Crystal  Symmetry  Case  Functional  Remark  Result  expt.
Sn₃Se₅S  -  two-dimensional (2D) nanosheet, +1% equibiaxial in-plane strain  LAK  doubtful  valence band maximum below the vacuum level 6.65 eV  -
HfSiC₂  Cm, monoclinic  -  HSE06  -  computed lowest direct bandgap 1.516 eV  -
CuPt-ordered In₂AsSb  -  -  PBE  -  heat of formation -0.18 eV per atom  -
MgSi₃  P-6m2, hexagonal  -  PBE  -  lowest q = 0 optical phonon frequency ν_opt (minus sign if imaginary) 102.9 cm-1  -
ScZnInO4  R3m  +3% biaxial strain in the (0001) plane, other dimensions held  PBEsol  -  E_strain 25.25 meV/atom; average in-plane normal stress (+ tensile, − compressive) 10.30 GPa  -
delafossite CuRhO₂  R-3m, rhombohedral  under +2.25% shear between [0001] and [1-100]  PBEsol  without LO-TO splitting  maximum zone-center phonon frequency (no LO-TO splitting) 687 cm-1  -
CuGaW₂O₈  P2, monoclinic  biaxially strained by -0.75% in the (100) plane  CHGNet 0.3.0 (machine-learned potential)  -  V/N 11.2 Å³/atom  -
CaCu5-type YNi₅  -  -  rev-vdW-DF2  doubtful: it includes the strain energy of another functional's geometry  heat of formation -0.34 eV per atom  formation enthalpy = -204.6 kJ/mol, or -0.3534 eV/atom (298 K, experimental value quoted from Pasturel et al.)
Zn₁₀SSe₈Te  Cm, monoclinic  biaxially strained by -1% in the (001) plane  PBEsol  doubtful  hole eff. mass (directional harmonic avg.) 0.265 m0  -
LaY₃Pt₄Bi₄  Cm, monoclinic  biaxially strained by +1.2% in the (001) plane  PBEsol  -  unit-cell parameter a 15.91 Å; b-axis lattice constant 4.798 Å; unit-cell edge length c 8.129 Å; ρ 10.99 g/cm^3; mean nearest-neighbour distance 2.872 Å; minimum first-shell distance around La 2.954 Å  -
Ge₂V₂Te₅  P-3m1, trigonal  in the Ge₂Sb₂Te₅ lattice  LDA  -  spin polarisation of the electronic states near the Fermi level 95.41 %; maximum local spin moment 1.996 μB  -
Li₄ZrTiSi₂O₁₀  P4mm, tetragonal  biaxially strained by +1.2% in the (001) plane  RPBE  -  hole eff. mass (directional harmonic avg.) 1.587 m0  -
SnPb₃  P-4m2, tetragonal  -  SCAN  -  computed band-gap energy 0.00 eV  -
Al₂AsSb  P-4m2, tetragonal  -  PBE  -  heat of formation -0.29 eV per atom  -
W₂S₃Te  P-6m2, hexagonal  P3m1 configuration, 15% heteroatomic pairs  LDA  -  V/N 18.8 Å³/atom  -
CoNiC₂O₆  R-3, rhombohedral  biaxially strained by -1.6% in the (10-10) plane  PET-OMat-S (machine-learned potential)  -  V/N 9.3 Å³/atom  -
HfRuMoN₃  I4mm, tetragonal  at a pressure of 8 GPa  PBEsol  -  density of states within about 0.2 eV of the Fermi energy 0.789 states/eV per atom  -
LiGaW₂O₈  P2/c, monoclinic  under +1.5% shear between [001] and [010]  PBEsol  -  computed band-gap energy 3.17 eV  -
zinc monoxide  P6₃/mmc, hexagonal  -  PBEsol+D3  -  V/N 12.8 Å³/atom  ZnO (P63mc): volume = 11.90 Å³/atom (293 K, diffraction)
InAlSb₂  Cm, monoclinic  -1% [010] uniaxial strain  PBEsol  -  computed band-gap energy 0.00 eV  -
fcc elemental iron  Fm-3m, cubic  -  LDA  not the ground state  density of states within about 0.2 eV of the Fermi energy 1.539 states/eV per atom; mean carrier speed at the Fermi energy 3.935 10⁵ m/s; maximum local spin moment 0.000 μB  ordered moment = 0.7 μB (γ (fcc), for Fe, approximate, metastable γ-Fe at low temperature)
Cd₃ZnS₄  P-43m, cubic  in the Cd₃ZnSe₄ lattice  HSE06@PBE  -  computed band-gap energy 1.86 eV  -
GaVS2Se2  P-4m2  -4.5% biaxial strain in the (001) plane  PBE+D3(BJ)  -  computed band-gap energy 0.00 eV  -
NiCuAl₄  P4/mmm, tetragonal  -  SevenNet-l3i5 (machine-learned potential)  -  VRH shear modulus G 40.77 GPa; VRH-averaged elastic modulus E 108.9 GPa; elastic constant C11 199.1 GPa; elastic constant C12 61.31 GPa; elastic constant C13 84.71 GPa; elastic constant C33 137.6 GPa  -
TiVSi₂  Immm, orthorhombic  +1% [001] uniaxial strain  PW91  -  computed band-gap energy 0.00 eV  -
CeLaTe₆  -  two-dimensional (2D) nanosheet, +0.5% equibiaxial in-plane strain  r2SCAN  doubtful  density of states within about 0.2 eV of the Fermi energy 0.335 states/eV per atom; spin polarisation of the electronic states near the Fermi level 43.71 %; maximum local spin moment 0.874 μB  -
SrCaAsBr  P4/mmm, tetragonal  -  PBE  doubtful  VRH shear modulus G 22.81 GPa; VRH-averaged elastic modulus E 56.46 GPa; isotropic Poisson ratio (VRH) 0.237; polycrystalline P-wave velocity 4.121 km s⁻¹; transverse elastic wave velocity in the polycrystal 2.418 km s⁻¹; ΘD (elastic) 256.7 K  -
TiW₄  C2/m, monoclinic  -1.5% [010] uniaxial strain  PET-OMat-S (machine-learned potential)  -  E_strain 2.775 meV/atom; σ (uniaxial, tension positive) -3.660 GPa  -
SnGe  P6₃/mmc, hexagonal  -  PBE  -  mean carrier speed at the Fermi energy 9.214 10⁵ m/s  -
cubic SrF2  Fm-3m  -  PBE  -  electron band mass 0.51 m0  -
W2S3Se  -  sheet, +1% uniaxial strain in its plane, at right angles to a shortest lattice vector  r2SCAN  doubtful  valence band maximum below the vacuum level 5.51 eV  -
Ta₅V₂C₆Si  R3m, rhombohedral  -  vdW-DF-C09  doubtful: it includes the strain energy of another functional's geometry  heat of formation -0.64 eV per atom  -